[r²SCAN] Li3Ge (Fm-3m): magnetic moment = 0.00 μB/atom
[a Pourbaix diagram (r2SCAN+U, with tabulated energies of ions and oxides)] trirutile-type nickel tantalate: largest share of its atoms other than O and H that dissolve or leave as gas at pH 0 from 1.23 to 1.8 V = 33 %, volume of the solids with oxygen that it turns into where it is least stable at pH 0 from 1.23 to 1.8 V, over its own = 0.8, largest driving force to decompose in water at pH 0 from 1.23 to 1.8 V = 0.09 eV per atom
[r²SCAN] VAlLiN3 (Cc): density = 3.19 g/cm³, energy above competing phases = 45 meV/atom, cohesive energy = 5.21 eV/atom
[HSE] AuCsS3 (P21/m): computed band gap = 2.29 eV